Computed values

HSE gives ordered InSe0.5S0.5 (P-6m2) (-1.5% uniaxial deformation along [11-20]) a calculated minimum direct band gap of 1.225 eV. GGA-PBEsol predicts that LiWO3 (Pm-3m) has a volume of 11.6 Å³/atom. DFT-LDA predicts that Au1 Ge2 Sb1 Te5 (P3m1) (biaxial ε∥ = -1%, (0001) plane) has a D(E) averaged from about 0.2 eV below to about 0.2 eV above EF of 0.611 states/eV per atom. DFT-LDA predicts that double perovskite barium calcium tungsten oxide (Fm-3m) (biaxial ε∥ = +0.8%, (001) plane) has a calculated bandgap of 2.70 eV. In experiments on unstrained Ba2CaWO6 (I4/m), the optical gap is 3.6 eV (at room temperature, from the onset of optical absorption). GGA-PBE predicts that B1 Co10 Ge6 (P-31m) has a volume of 11.7 Å³/atom. PET-OMat-S (machine-learned potential) gives Mo1 Nb1 O5 (Amm2) a volume of 14.1 Å³/atom. GGA-PBEsol gives Co2 Fe1 Mn1 (C2/m) (in the unit cell of FeCo2Pd) a magnetization M of 2.19 μB per atom. GGA-PBEsol predicts that Fe1 Mn1 Pd6 (P4/mmm) (in the unit cell of MnFeNi6) has a ⟨dNN⟩ of 2.470 Å and a Pd-site bond length averaged over the 12 nearest neighbours of 2.475 Å. GGA-PBE gives beta-FeB (Pnma) (-1.5% biaxial strain in the (001) plane) a volume of 7.9 Å³/atom. Experiment gives unstrained FeB (Pnma) a volume of 8.23 Å³/atom (300 K, diffraction). rSCAN gives MAX-phase V2CGe a formation energy per atom of -0.57 eV per atom. PET-OMat-S (machine-learned potential) gives Ni3AuInBi (P3m1) a bulk modulus K of 116 GPa. SevenNet-0 (machine-learned potential) predicts that Br5 Co1 Cs3 (I4/mcm) has a formation energy per atom of -1.46 eV per atom. r²SCAN gives pyrochlore lanthanum dititanate (biaxial ε∥ = +2%, (001) plane) a theoretical density of 5.559 g/cc, a ⟨dNN⟩ of 2.078 Å, a d_min(La–first shell) of 2.276 Å, a longest La bond length in the first coordination shell of 2.276 Å and an ε⊥ (normal to the (001) plane) of -1.698 %. Experiment gives unstrained La2Ti2O7 (monoclinic layered perovskite, P21) a density of 5.78 g/cm³ (theoretical density from unit cell). WC predicts that Bi2 Cu4 Li1 P1 (P4/mmm) has a D(E) averaged from about 0.2 eV below to about 0.2 eV above EF of 0.317 states/eV per atom. PBE+D3(BJ) predicts that Hf2ZrS6 (C2/m) (-3% biaxial strain in the (001) plane) has a calculated minimum direct band gap of 0.623 eV. GGA-PBE gives Ga1 In1 O3 (R-3c) a calculated minimum direct band gap of 1.216 eV. In the lab, Ga1 In1 O3 (β-Ga2O3 type, C2/m) shows a band gap of 3.3 eV (approximate). rev-vdW-DF2 predicts that h-boron nitride (P63/mmc) (biaxial ε∥ = +0.75%, (0001) plane) has a calculated minimum direct band gap of 3.463 eV. Measurements on BN (hexagonal (layered), P63/mmc) find a smallest direct gap of 6.42 eV (film, 300 K, photocurrent excitation spectroscopy). r²SCAN gives Ir1 Pd1 Pt2 Si4 (Pm) (biaxial ε∥ = +2%, (001) plane) a volume of 15.1 Å³/atom. vdW-DF2 predicts that Li2ScTa (Pmm2) (-0.75% uniaxial strain along [100]) has a mean magnitude of the group velocity on the Fermi surface of 2.850 10⁵ m/s, a strain-induced change in total energy of 0.215 meV/atom and a σ (uniaxial, tension positive) of -0.673 GPa. DFT-LDA predicts that an atomically thin sheet of Mo1 O10 Si1 V2 has an E_vac − E_VBM of 8.54 eV. Tersoff (force field) gives zinc-blende Si0.5Ge0.5 a polycrystalline shear modulus in the Voigt-Reuss-Hill approximation of 56.96 GPa, a Young's modulus E in the Hill approximation of 140.1 GPa, an energy relative to the Cm phase of 2.21 meV/atom, a Poisson's ratio (Voigt–Reuss–Hill average) of 0.230, a theoretical Vickers hardness (Hv, empirical model) of 8.601 GPa and a speed of sound (longitudinal, polycrystalline) of 6.424 km s⁻¹. GGA-PBE predicts that quartz (silicon dioxide) (P3221) (biaxial ε∥ = +2.4%, (0001) plane) (remark: doubtful) has a hole conductivity effective mass (directional harmonic mean) of 3.433 m0. GGA-PBE predicts that Al1 B5 P6 (Cm) (+0.8% uniaxial deformation along [100]) has an a-axis length of 5.823 Å, a cell length b of 10.00 Å, a c-axis lattice parameter of 5.772 Å, a theoretical density of 2.800 g/cc, a ⟨dNN⟩ of 2.004 Å and a d_min(P–first shell) of 1.956 Å. GGA-PBEsol predicts that NiO (nickel monoxide) (P42/mmc) (+2% uniaxial deformation along [100]) has a calculated bandgap of 0.00 eV. Experimentally, unstrained NiO (Fm-3m) has a band gap of 4.2 eV (probably from optical gap). GGA-PBEsol gives I1 N1 Ni3 Sn2 (R3m) (-1.5% uniaxial deformation along [1-100]) a c-axis lattice parameter of 12.37 Å, a theoretical density of 7.763 g/cc, a ⟨dNN⟩ of 2.095 Å, a d_min(Sn–first shell) of 2.259 Å, a longest Sn bond length in the first coordination shell of 2.726 Å and an average transverse strain of 0.501 %. GGA-PBE predicts that Li2 S7 Sr1 Ta2 (I4/mmm) has a volume of 20.9 Å³/atom. r²SCAN predicts that B19 TiPd (+4.5% uniaxial deformation along [010]) (remark: without LO-TO splitting) has an ω_max(Γ) of 230 cm⁻¹. PBE+U predicts that Ag1 Cr1 Mo2 O8 (C2/c) has an a-axis length of 9.661 Å, a cell length b of 11.74 Å, a c-axis lattice parameter of 5.051 Å and a β angle of the conventional unit cell of 90.60 degrees. PBE+D3(BJ) predicts that ordered Al2Se1.5Te1.5 (P2/m) has a formation energy per atom of -0.52 eV per atom. PET-OMAD-S (machine-learned potential) gives Ca2 O8 P2 Sr1 (R-3m) (+1.2% uniaxial deformation along [0001]) a strain-induced change in total energy of 0.958 meV/atom and a σ (uniaxial, tension positive) of 2.130 GPa. GGA-PBEsol predicts that MgZnO2 (P3m1) (+3% uniaxial strain along [0001], other dimensions held) has a static k value of 8.0. GGA-PBE gives Nb2 Se5 (I4/mmm) (at p = 7.5 GPa) a D(E) averaged from about 0.2 eV below to about 0.2 eV above EF of 0.691 states/eV per atom.